Computed values

compound	space group	case	theory	result	experiment
La2CuMn3Ge4	P-4m2	-	DFT-PBE	cell parameter a 4.221 Å; c-axis lattice parameter 10.64 Å	-
M'-type yttrium tantalate	-	P = 15 GPa	HSE06@PBE	computed lowest direct bandgap 6.373 eV	YTaO4 (C2/c) at ambient pressure: band gap 5.0 eV (transmittance)
BaGeCO	P3m1	lattice parameters set to PbGeCO values	DFT (r2SCAN)	mean nearest-neighbour (NN) spacing 2.057 Å; avg. NN distance at the Ba site (4 neighbors) 2.435 Å	-
FeCo2Pd	Pmmm	-	DFT-PBEsol	formation energy per atom 0.07 eV per atom	-
RuIr2Ni3Si3	Amm2	-	SevenNet-l3i5 (machine-learned potential)	Voigt–Reuss–Hill shear modulus 65.94 GPa; isotropic Young's modulus in the Voigt–Reuss–Hill (VRH) scheme 181.7 GPa	-
VTaC2	R-3m	-0.5% biaxial strain in the (0001) plane	DFT-PBE	cell parameter a 3.061 Å; c-axis lattice parameter 14.92 Å; D_calc 10.54 g/cm3; mean nearest-neighbour (NN) spacing 2.143 Å; shortest Ta–neighbor distance in the first coordination shell 2.197 Å; longest Ta–neighbour distance in the first coordination sphere 2.197 Å	-
Ba2SrTi3O9	Cmmm	-1.6% uniaxial strain along [100]	DFT (r2SCAN)	ΔE vs. the undeformed cell 3.257 meV per atom; applied uniaxial stress (σ > 0 for tension) -4.975 GPa	-
GaAlAsP	Cm	+3% uniaxial strain along [100]	PET-OMat-S (machine-learned potential)	V/N 22.6 Å^3/atom	-
orthorhombic magnesium silicon nitride	Pna2_1	uniaxial [100] strain of +2%	SevenNet-0 (machine-learned potential)	ΔE vs. the undeformed cell 3.002 meV per atom; applied uniaxial stress (σ > 0 for tension) 4.473 GPa	-
Cd6S5Se	Cm	+2% equibiaxial strain in (001)	DFT-PBEsol	ΔE vs. the undeformed cell 3.877 meV per atom; ⟨σ_∥⟩ (tension positive) 1.321 GPa	-
Ti2CN	P4/mmm	-	DFT-PBEsol	V/N 9.6 Å^3/atom	-
ideal beta-cristobalite GeO2	Fd-3m	at 1.5 GPa	GLLB-SC	computed lowest direct bandgap 5.368 eV	GeO2 (rutile, P42/mnm) at ambient pressure: optical gap 5.35 eV (direct-allowed transition)
Pb2TiZrO6	Fm-3m	-	DFT-PBE	hole effective mass (harmonic mean over directions) 0.490 m_e; Voigt–Reuss–Hill shear modulus 20.59 GPa; isotropic Young's modulus in the Voigt–Reuss–Hill (VRH) scheme 59.30 GPa; elastic constant C11 286.2 GPa; elastic constant C12 103.8 GPa	PbZr0.5Ti0.5O3 (alloy): shear modulus 30 GPa (ceramic, sample possibly porous)
HfZr2TiO8	I-4	+2% [110] uniaxial strain, lateral dimensions fixed	DFT-PBEsol	ΔE vs. the undeformed cell 3.444 meV per atom; applied uniaxial stress (σ > 0 for tension) 5.410 GPa	-
Ga4TeSeS2	Pm	-	DFT-PBEsol	avg. NN distance at the Ga site (4 neighbors) 2.444 Å	-
Ni3Cu3Sn2	Pm	-	DFT (LDA)	DOS within ~0.2 eV of E_F 0.480 states/eV per atom	-
InCu3O2	R-3m	-0.8% equibiaxial strain in (0001)	DFT-PBEsol	strain perpendicular to the (0001) plane 0.894 %	-
CaCdAsI	Pmm2	uniaxial [001] strain of +1%	DFT-PBEsol	cell parameter a 4.580 Å; unit cell dimension b 4.845 Å; c-axis lattice parameter 6.728 Å; D_calc 3.941 g/cm3; mean nearest-neighbour (NN) spacing 2.745 Å; shortest Cd–neighbor distance in the first coordination shell 2.540 Å	-
PbZn5STe5	P3m1	-	DFT (r2SCAN)	D_calc 5.678 g/cm3; mean nearest-neighbour (NN) spacing 2.606 Å; cell parameter a 4.262 Å; c-axis lattice parameter 22.38 Å; avg. NN distance at the Pb site (4 neighbors) 3.118 Å	-
Ga2Al2Sb3As	Cm	-	DFT (r2SCAN)	electron effective mass m* 0.10 m_e	-
ZrO2 (zirconia)	P4_2/nmc	uniaxial [110] strain of +1%	DFT-PBEsol	computed E_gap 3.89 eV	unstrained ZrO2 (tetragonal, P42/nmc): band gap 5.8 eV
La2MoO6	R-3	-	hybrid DFT (HSE06)	computed E_gap 3.66 eV	La2MoO6 (I-42m): band gap 3.65 eV (powder, absorption edge from reflection spectrum)
ZrSe3 (zirconium triselenide)	P2_1/m	uniaxial [010] strain of +1%	rVV10	computed lowest direct bandgap 0.713 eV	-
Ti2InS3	P-3m1	-	DFT (r2SCAN)	DOS within ~0.2 eV of E_F 0.544 states/eV per atom	-
ScBiAl2O6	R3	-	hybrid DFT (HSE06)	computed E_gap 4.19 eV	-
Fe2IrNi5	I4/mmm	at 4 GPa	optB88-vdW	magnetic moment per atom 1.16 μB per atom	-
AgP2BiSe6	-	nanosheet, under an in-plane biaxial strain of +3%	HSE06@PBE	ionization energy 6.35 eV	-
SrLuCuS3	Cmcm	-1.5% equibiaxial strain in (001)	DFT (r2SCAN)	cell parameter a 3.835 Å; unit cell dimension b 12.78 Å; c-axis lattice parameter 10.09 Å; D_calc 5.669 g/cm3; mean nearest-neighbour (NN) spacing 2.481 Å; shortest Sr–neighbor distance in the first coordination shell 2.942 Å	SrLuCuS3 (Cmcm): a = 3.911, b = 12.95, c = 10.021 Å (powder XRD, on the paper's own axes)
NbWMoSi6	Fmm2	-	rev-vdW-DF2	V/N 14.1 Å^3/atom	-
sulvanite Cu3NbTe4	P-43m	-	DFT (LDA)	formation energy per atom -0.26 eV per atom	-
rock-salt lithium chloride	Fm-3m	-	DFT (LDA)	computed lowest direct bandgap 6.598 eV	band gap 9.5 eV (NaCl structure, approximate value)
TaVO5	Pm	P = 3 GPa	MACE-MPA-0 (machine-learned potential)	V/N 12.8 Å^3/atom	TaVO5 (Pnma) at ambient pressure: volume 16.19 Å³/atom (diffraction)